Simulation summary

[r²SCAN] Ba₂ThHf₆O₁₆ [R3̄]: V/N = 13.6 Å³/atom
[PBE0] monoclinic Li₂ZrO₃ [C2/c]: V/N = 10.1 Å³/atom
[r²SCAN] tetragonal DyNbO₄: V/N = 12.3 Å³/atom
[r2SCANh] Rb2LiAlH6 [P-3m1]: V/N = 14.5 Å³/atom
[r²SCAN] Hf2N [P42/mnm]: V/N = 15.4 Å³/atom
[r²SCAN] alpha-Ga₄GeO₈: V/N = 10.9 Å³/atom [observed: volume = 10.84 Å³/atom (diffraction)]
[r2SCANh] CaMg₁₅C₈ [F4̄3m]: V/N = 13.7 Å³/atom
[r2SCAN+rVV10] SmCr₄Al₈ [I4/mmm]: V/N = 16.3 Å³/atom
[r²SCAN] Ga₂Si₂O₇ [C2/c]: V/N = 11.1 Å³/atom
[r²SCAN] Pd₂GaSb [P2₁/c]: V/N = 17.9 Å³/atom
[r²SCAN] Cu₄₈Sn₁₅As [Fmm2], no spin: V/N = 14.0 Å³/atom
[r²SCAN] Cu2InBS4 [I-4]: V/N = 17.5 Å³/atom
[LDA] Ti₂ZnC MAX phase: V/N = 13.0 Å³/atom
[r²SCAN] Na8Tl7PbNi8F48 [P3]: V/N = 13.7 Å³/atom
[r2SCAN+rVV10] Ba₃H₅I [R3m]: V/N = 22.8 Å³/atom
[r2SCAN+rVV10] Na₂AgIn₃ [Pmm2]: V/N = 23.7 Å³/atom
[r2SCAN+rVV10] Ba₂PdH₄ [Pnma]: V/N = 16.6 Å³/atom
[r²SCAN] Co4Ga3Pb [R-3m]: V/N = 13.4 Å³/atom
[r2SCAN+rVV10] Cs₂TeOF₄ [Cmcm]: V/N = 20.9 Å³/atom [observed: volume = 21.96 Å³/atom (diffraction)]
[r²SCAN] ScNb₂Si₂ [P4/mbm]: V/N = 16.4 Å³/atom
[r2SCAN+U] NaGdCu₆O₈ [Pm3̄]: V/N = 10.7 Å³/atom
[r2SCAN+rVV10] AgHg2InTe4 [I-42m]: V/N = 34.1 Å³/atom
[r2SCAN+rVV10] Ta₄BeAl [I422]: V/N = 15.8 Å³/atom
[HSEsol] perovskite CdSnO₃: V/N = 11.8 Å³/atom
[PBEsol] TiSnSb [Fddd]: V/N = 21.1 Å³/atom [observed: volume = 21.56 Å³/atom (diffraction)]
[r²SCAN] K8Li31Al8O32 [P1]: V/N = 11.1 Å³/atom
[r²SCAN] MgCd₇O₈ [P3m1]: V/N = 15.6 Å³/atom
[r²SCAN] ZrCu [Cm]: V/N = 17.4 Å³/atom
[r2SCAN+rVV10] CrAs [Pnma], no spin: V/N = 13.8 Å³/atom [observed: CrAs (Pnma): volume = 15.57 Å³/atom (diffraction)]
[r²SCAN] 2H-SiC [P6₃mc]: V/N = 10.3 Å³/atom [observed: volume = 10.34 Å³/atom (diffraction)]
[HSE06+D3] Tl2NbOF5 [I4mm]: V/N = 20.9 Å³/atom
[r2SCANh] La₁₇Bi₆ScO₃₆ [P1]: V/N = 17.8 Å³/atom